HfFe$_2$ in Fd$\bar{3}$m, parallel spins | TM | V/N: 13.8 A^3/atom
RbLiZrF6 in P312 | PBEsol | V/N: 17.1 A^3/atom
PtCo$_3$Al in Imm2 | optPBE-vdW | V/N: 12.5 A^3/atom
Pb$_3$HgTe$_4$ in P$\bar{1}$, P$\bar{1}$ ordering | GFN1-xTB (tight binding) (remark: doubtful) | V/N: 29.5 A^3/atom
Al$_4$TaC$_5$ in I4/m | r²SCAN+SOC | V/N: 10.0 A^3/atom
C14 TiCr$_2$ in P6$_3$/mmc, under 3 GPa | PET-MAD-S 1.6 (machine-learned potential) | V/N: 13.1 A^3/atom [experiment: TiCr2 (P63/mmc) at ambient pressure: volume = 14.05 Å³/atom (diffraction)]
ZrTi$_3$S$_8$ in R$\bar{3}$m | rev-vdW-DF2 | V/N: 20.4 A^3/atom
Cu$_4$Ag$_2$Al$_9$ in C2/m, uniaxially strained by +0.75% along [010] | PBEsol | V/N: 14.8 A^3/atom
Nb$_4$Co$_3$Ni$_3$Cu$_2$ in Pm, +1.6% biaxial strain parallel to (001) | r²SCAN | V/N: 13.0 A^3/atom
NbCo$_2$Ag in Fm$\bar{3}$m | LDA | V/N: 12.9 A^3/atom
Lu2WMo in P4mm, -1% biaxial strain in the (100) plane | r²SCAN | V/N: 21.2 A^3/atom
Al$_2$Ga$_2$N$_3$As in P3m1 | r²SCAN | V/N: 13.4 A^3/atom
In$_2$Ga$_5$PBi$_6$ in R3m | PET-OMAD-S (machine-learned potential) | V/N: 31.6 A^3/atom
Mo$_2$Co$_3$Al in Cmmm, under 2 GPa | PBEsol | V/N: 12.1 A^3/atom
HfPd$_2$Cu in Pmmn | BEEF-vdW | V/N: 15.9 A^3/atom
V$_6$MnCo in Cmmm, under 2.5 GPa | r²SCAN+rVV10 | V/N: 12.0 A^3/atom